DFT results

When Ge2S3Se [Pm] is calculated with rev-vdW-DF2, the mean atomic volume is 20.6 Å³/atom. When C3H3BrN2O3 [P21/m] (-1% (001) biaxial strain) is calculated with r2SCAN+rVV10, the mean atomic volume is 11.2 Å³/atom. As measured, Na3SbSe4 (I-43m) at ambient pressure has a volume of 26.38 Å³/atom (diffraction). We ran DFT (PBEsol) on cubic Na3SbSe4 [I-43m] (under 6 GPa pressure) and found that its mean atomic volume is 21.3 Å³/atom. We ran DFT (r2SCAN) on H3Np [P-3m1] (+1.2% (0001) biaxial strain) and found that its mean atomic volume is 10.1 Å³/atom. When Pt6Ta7 [R-3m] (-1% uniaxial deformation along [11-20]) is calculated with DFT (r2SCAN), the mean atomic volume is 16.6 Å³/atom. When Ba3Ge3Pb2SiSr3 [C2] is calculated with SevenNet-0 (machine-learned potential), the mean atomic volume is 34.8 Å³/atom. When C3Si [Pmma] (+1.5% (001) biaxial strain) is calculated with DFT (LDA), the mean atomic volume is 8.1 Å³/atom. Experiment gives PtF4 (Fdd2) a volume of 12.71 Å³/atom (293 K, diffraction). We ran BLYP on PtF4 [I41md] and found that its mean atomic volume is 14.1 Å³/atom. In experiments on unstrained Al4CO4 (Cmc21), the volume is 12.46 Å³/atom (diffraction). When Al4CO4 [Cmc21] (+1% uniaxial deformation along [001]) is calculated with DFT (r2SCAN), the mean atomic volume is 12.4 Å³/atom. We ran r2SCAN+rVV10 on GePb4S2Se3 [R-3m] and found that its mean atomic volume is 26.4 Å³/atom. We ran GFN1-xTB (tight binding) on Ge2Si3Sn3 [P3m1] (under 2 GPa pressure) and found that its mean atomic volume is 25.5 Å³/atom. We ran PET-OMat-S (machine-learned potential) on AuBiCs2 [Cmcm] and found that its mean atomic volume is 46.5 Å³/atom. When SrLa2SnO6 [R3] (+1% biaxial strain in the (0001) plane) is calculated with DFT (r2SCAN), the mean atomic volume is 15.9 Å³/atom. We ran PBE+U on BaHo2Ni2O7 [C2/m] and found that its mean atomic volume is 12.4 Å³/atom. When Pb3S2Se2Zn [P3m1] is calculated with MACE-MPA-0 (machine-learned potential), the mean atomic volume is 32.7 Å³/atom. When Al7CaMgSr [P-4m2] (under 8 GPa pressure) is calculated with DFT (PBEsol), the mean atomic volume is 19.5 Å³/atom. Measurements on Bi2CdO6 (P321) find a volume of 13.93 Å³/atom (diffraction). We ran DFT (PBEsol) on Bi2CdO6 [P-31m] and found that its mean atomic volume is 14.1 Å³/atom. In experiments on C50H60N4S2 (P-1) at ambient pressure, the volume is 9.71 Å³/atom (293 K, diffraction). When C50H60N4S2 [P-1] (at 2 GPa) is calculated with PET-OMat-S+D3(BJ) (machine-learned potential), the mean atomic volume is 8.1 Å³/atom. We ran MACE-MPA-0 (machine-learned potential) on Cu3Na2O4 [Immm] and found that its mean atomic volume is 11.5 Å³/atom. We ran DFT (PBEsol) on Ag3La2SrZn3 [P-62m] and found that its mean atomic volume is 23.3 Å³/atom. We ran DFT (PBEsol) on Cd2Mg3Se6Zn [P3m1] and found that its mean atomic volume is 26.2 Å³/atom. We ran DFT (PBEsol) on CuF6InRb [P312] and found that its mean atomic volume is 17.6 Å³/atom. When CdSeTeZn [P4/nmm] is calculated with DFT (r2SCAN), the mean atomic volume is 23.3 Å³/atom. We ran DFT (PBEsol) on Y4GeSe3 [P2/c] and found that its mean atomic volume is 23.5 Å³/atom. When CdLi2SiTe4 [I-42m] (-0.75% uniaxial deformation along [001]) is calculated with PBEsol+D3, the mean atomic volume is 29.1 Å³/atom. When Au2In3Sn2 [I4mm] is calculated with SevenNet-0 (machine-learned potential), the mean atomic volume is 24.5 Å³/atom. We ran DFT (r2SCAN) on Ca4Se5Zn [R-3m] and found that its mean atomic volume is 24.6 Å³/atom. We ran hybrid DFT (HSE06) on CuFeTi2 [P4/mmm] and found that its mean atomic volume is 13.5 Å³/atom. We ran r2SCAN+D3(BJ) on S3SnZn [R-3] and found that its mean atomic volume is 21.2 Å³/atom. When WMo2Ni2 [I4mm] is calculated with PET-MAD-S 1.6 (machine-learned potential), the mean atomic volume is 13.7 Å³/atom. When Br6CsOs [R-3m] is calculated with MACE-MPA-0 (machine-learned potential), the mean atomic volume is 39.2 Å³/atom. When AuBrI3Sc [P1] is calculated with rVV10, the mean atomic volume is 38.2 Å³/atom.